First-principles data

PBEsol predicts that IrO2 in P42/mnm has an electrical resistivity of a square nanowire 8 nm wide at 300 K of 19.2 micro-ohm cm.
r2SCAN predicts that YAlO3 in Pnma has a bulk modulus B0 of 210 GPa. In experiments on YAlO3 (Pnma), the bulk modulus is 204 GPa (room-temperature measured value quoted from Poirier).